Calculated properties

CuF2, sheet by rSCAN -> hole mass (harmonic mean over directions) 3.037 m_e, largest spin moment on one atom 0.766 μB
Ba2MgGe2O7 (space group P-421m) by rigid-ion Morse (force field) -> volume 17 Å³/atom
Sn4Se3S3Te2, sheet by PBE+D3(BJ) (remark: doubtful) -> work function 5.3 eV
Y2TaNbO8 (space group C222), +2.4% uniaxial strain along [001] by GGA-PBE -> volume 15 Å³/atom
InCN2 (space group P6_3/mmc) by PET-OMAD-S (machine-learned potential) -> energy of formation 0.2 eV/atom
TaMo2 (space group Fmmm) by DFT-LDA -> calculated band gap 0.0 eV
Ti5CN4 (space group C2/m), +0.75% shear strain between [001] and [010] by GFN1-xTB (tight binding) -> energy relative to the unstrained cell 0.167 meV/atom, shear stress 0.797 GPa
BiRuO3 (space group R3c), +1.2% uniaxial strain along [0001] by MACE-MPA-0 (machine-learned potential) -> energy relative to the unstrained cell 0.396 meV/atom, uniaxial stress, positive in tension 0.825 GPa
ZrTiSi2 (space group P2_1/m) by GGA-PBE -> density of states within about 0.2 eV of the Fermi level 0.288 states/eV per atom
paraelectric antimony sulphoiodide, +2.4% uniaxial strain along [010] by DFT-LDA -> hole mass (harmonic mean over directions) 0.418 m_e, energy relative to the unstrained cell 2.513 meV/atom, uniaxial stress, positive in tension 1.216 GPa
In6WO12 (space group R-3), +4.5% biaxial strain in the (0001) plane by SCAN -> calculated smallest direct gap 2.400 eV
yavapaiite-type BaSnP2O8, +1.6% uniaxial strain along [001] by GGA-PBE (remark: doubtful) -> hole mass (harmonic mean over directions) 2.513 m_e
TiMo2SnS8 (space group C2/m), +1.6% biaxial strain in the (001) plane by r²SCAN -> longest distance from S to its first shell of neighbours 2.615 Å, strain normal to the (001) plane -0.675 %
ReMoTe4 (space group P-6m2) by DFT-LDA -> density of states within about 0.2 eV of the Fermi level 0.605 states/eV per atom
Sn2PtS2Se4, nanosheet, +3.2% biaxial strain in its plane by GGA-PBEsol (remark: doubtful) -> electron affinity 4.8 eV
Sc2CaHfO6 (space group R-3), at 3 GPa by r²SCAN -> lattice constant a 5.518 Å, lattice constant c 14.81 Å, density 5.159 g/cm³, mean distance to the nearest neighbour 2.059 Å
W2MoS3Se3, nanosheet by r²SCAN -> calculated band gap 1.7 eV
TaNb3V2N6 (space group P3m1), -0.75% biaxial strain in the (0001) plane by r²SCAN -> volume 10 Å³/atom
MgZn3O4 (space group P3m1) by WC -> calculated smallest direct gap 1.086 eV; vs expt.: MgZn3O4 (alloy, P63mc): band gap = 3.83 eV (film, optical absorption)
rock-salt yttrium monotelluride (space group Fm-3m) by r²SCAN -> density of states within about 0.2 eV of the Fermi level 0.571 states/eV per atom, mean Fermi velocity 7.999 10⁵ m/s, shear modulus (Hill average) 25.75 GPa, Young's modulus (Hill average) 68.39 GPa, elastic constant C11 164.4 GPa, elastic constant C12 17.20 GPa
Pb2TeS (space group R-3m), +2% uniaxial strain along [11-20] by HSE -> calculated band gap 0.8 eV
Re4S5Se3 (space group P3m1) by GGA-PBE -> density of states within about 0.4 eV of the Fermi level 0.749 states/eV per atom
MoSn2Se6 (space group C2/m) by r²SCAN+rVV10 -> net moment 0.2 μB/atom
inverse perovskite barium lithium fluoride, +1.5% shear strain between [110] and [001] by GW (G₀W₀@PBE) -> calculated band gap 9.8 eV; vs expt.: unstrained LiBaF3 (Pm-3m): optical gap = 10.08 eV (single crystal, VUV absorption edge)